| Compound | Space group | System | Functional | Remark | Result | expt. |
|---|---|---|---|---|---|---|
| chalcopyrite CuInS2 | I-42d | +3% biaxial strain in the (001) plane | N12-SX | - | calculated band-gap energy 1.24 eV | unstrained CuInS2 (chalcopyrite, I-42d): band gap 1.5 eV |
| BaCdH$_{6}$Ru | Cm | - | PBEsol+DMFT | - | largest lasting magnetic moment of any d shell in the paramagnetic regime 0.000 μB; max. instantaneous d moment 1.238 μB | - |
| ClGaS | P2$_{1}$/m | on the lattice of AlSCl | LDA | - | calculated smallest direct gap 2.864 eV | - |
| GeMg$_{4}$N$_{8}$Si$_{3}$ | P1 | - | r2SCAN | - | total (electronic + ionic) dielectric constant 8.4 | - |
| ZrSrO₂S | P4mm | - | PBEsol | - | average electron effective mass 0.50 m0 | - |
| ScPdCuSn | F-43m | - | r²SCAN+SOC | - | E$_{form}$ -0.64 eV per atom | - |
| FeMn$_{2}$Pd | Pmm2 | at 4 GPa | r²SCAN+rVV10 | - | magnetization M 2.79 μB/atom | - |
| RuRh7 | Fm-3m | - | PBEsol | - | Voigt–Reuss–Hill shear modulus 179.0 GPa; aggregate Young's modulus Y (VRH) 448.5 GPa; elastic constant C$_{11}$ 483.1 GPa; elastic constant C$_{12}$ 212.7 GPa; elastic constant C$_{44}$ 215.9 GPa; Hill-averaged Poisson ratio 0.253 | - |
| Cd2Hg2ZnS5 | I-4m2 | -0.5% biaxial strain in the (001) plane | PET-OMat-S (machine-learned potential) | without LO-TO splitting | top zone-centre optical mode 279 cm^-1 | - |
| GeIn$_{2}$ | C2/m | - | PBEsol | - | average DOS within approximately ±0.2 eV of the Fermi level 0.414 states/eV per atom | - |
| Au$_{2}$BaMgZn | F222 | - | optPBE-vdW | - | V/N 24.7 Å³/atom | - |
| OSeTi$_{2}$ | P$\bar{6}$2m | - | LAK | doubtful: it includes the strain energy of another functional's geometry | E$_{mix}$ (ref. TiO and TiSe, both P$\bar{6}$m2) 456.8 meV/atom | - |
| Co$_{3}$GePtSi$_{3}$ | R3 | on the lattice of Co3NiGeSi3 | HSE06 | - | average DOS within approximately ±0.2 eV of the Fermi level 0.309 states/eV per atom | - |
| Co$_{2}$SnTi | I4/mmm | - | LDA | - | magnetization M 0.37 μB/atom | Co2SnTi (L2_1 Heusler, Fm-3m): saturation moment per atom 0.5 μB |
| hexagonal Co$_{3}$N | - | +1.5% uniaxial strain along [0001] | WC | - | magnetization M 0.66 μB/atom | - |
| LuScAu2O6 | P2/m | +3% biaxial strain in the (100) plane | r2SCAN | without LO-TO splitting | top zone-centre optical mode 748 cm^-1 | - |
| CaS$_{2}$Sn | P4/mmm | - | PBEsol | doubtful: the k-mesh, or the interpolation on it, may be too coarse | volumetric mass density 4.007 g cm⁻³; cell length c 5.692 angstrom | - |
| HfPt2Se6 | R-3 | - | r²SCAN+D3(BJ) | - | frequency of the lowest Γ-point optical mode (negative values denote imaginary frequencies) -48.77 cm^-1 | - |
| AuBa$_{2}$Pt | Amm2 | - | HSE06 | - | calculated band-gap energy 0.00 eV | - |
| AlPS$_{2}$Se$_{2}$ | P1 | - | PBEsol | - | average electron effective mass 0.64 m0 | - |
| As$_{4}$CuZr$_{2}$ | P$\bar{4}$m2 | +1.5% biaxial strain in the (001) plane | OFR2 | - | average DOS within approximately ±0.2 eV of the Fermi level 0.236 states/eV per atom | - |
| Cd$_{2}$RuTi$_{3}$ | P4/mmm | - | MACE-MPA-0 (machine-learned potential) | doubtful: it relaxed to a cell whose proportions differ from the given one's by over 8% | maximum phonon frequency at Γ (simulation cell) 242.5 cm^-1 | - |
| FTl | P4/nmm | - | r²SCAN+rVV10 | - | lattice parameter along the a axis 3.643 angstrom; cell length c 6.131 angstrom; volumetric mass density 9.120 g cm⁻³; average nearest-neighbor distance 2.421 angstrom; shortest F nearest-neighbour distance 2.421 angstrom; distance from fluorine to the furthest atom in its first coordination sphere 2.689 angstrom | a = 3.783, c = 6.123 Å (diffraction); FTl (Pbcm): density 8.23 g/cm³ (277 K) |
| PdSb$_{2}$Zn | P$\bar{3}$m1 | - | PBEsol+DMFT | - | calculated band-gap energy 0.00 eV | - |
| InPSc$_{2}$Y | P4/mmm | - | HISS | - | calculated band-gap energy 0.00 eV | - |
| AlMg$_{2}$Zn$_{3}$ | R$\bar{3}$m | -1.6% biaxial strain in the (0001) plane | PBEsol | - | average DOS within approximately ±0.2 eV of the Fermi level 0.330 states/eV per atom; average in-plane stress (tensile positive) -1.557 GPa | - |
| LiMgPdSn-type CoCrFeGe | - | - | PET-OMat-S (machine-learned potential) | - | V/N 11.6 Å³/atom | - |
| MoSbSi | I4mm | - | PBEsol+DMFT | - | largest lasting magnetic moment of any d shell in the paramagnetic regime 0.051 μB; max. instantaneous d moment 1.734 μB; mass enhancement m*/m 1.078 | - |
| tetragonal MoO$_{4}$Sr | - | - | r²SCANh | - | calculated band-gap energy 4.97 eV | - |
| LiVTe2 | P63/mmc | +1% biaxial strain in the (0001) plane | r2SCAN | - | E(ε) − E(0) 1.584 meV/atom; average in-plane stress (tensile positive) 1.162 GPa | - |
| Ru5Al3 | P-6m2 | - | r²SCAN-L | - | average DOS within approximately ±0.2 eV of the Fermi level 0.718 states/eV per atom | - |
| F$_{6}$NbZn | P312 | - | PBEsol | doubtful: a missing or small moment may come from starting with too little spin, or none | average DOS within approximately ±0.2 eV of the Fermi level 1.523 states/eV per atom | - |